Calculated properties

At the DFT (r2SCAN) level, tripotassium phosphide (K$_{3}$P) in P6$_{3}$/mmc ((0001) biaxial strain, ε = +3.6%) shows a volume of 37.2 Å³ per atom.
According to DFT-PBEsol, Sn4SSe3 in R-3m (-1.2% uniaxial strain along [1-100]) has a volume of 25.5 Å³ per atom.
According to r²SCAN+D3(BJ), Cs2Na2HgSb2 in R-3m has a volume of 43.7 Å³ per atom.
According to DFT (r2SCAN), Al$_{2}$Zn$_{2}$La in I4/mmm has a volume of 19.8 Å³ per atom. In the lab, Al2Zn2La (I4/mmm) shows a volume of 20.29 Å³/atom (diffraction).
According to DFT-PBEsol, AuKS$_{2}$ in P4/mbm has a volume of 24.2 Å³ per atom.
At the PET-OMat-S (machine-learned potential) level, SrAg2S2 in I41/amd (-2% uniaxial strain along [110]) shows a volume of 24.3 Å³ per atom.
At the TM level, B$_{2}$PAs in P$\bar{4}$m2 shows a volume of 12.4 Å³ per atom.
At the HSEsol level, ZnIr$_{2}$Ba$_{2}$ in R$\bar{3}$m shows a volume of 32.9 Å³ per atom.
According to DFT-PBEsol, MnPt5 in P4/mmm (remark: not the ground state) has a volume of 14.7 Å³ per atom.
At the PET-OMat-S (machine-learned potential) level, PdPt in P$\bar{6}$m2 shows a volume of 15.5 Å³ per atom.
At the AM05 level, Ni$_{6}$GeSi$_{2}$ in P$\bar{6}$ shows a volume of 10.9 Å³ per atom.
At the TM level, GaAgZr$_{6}$ in Pm$\bar{3}$ shows a volume of 20.7 Å³ per atom.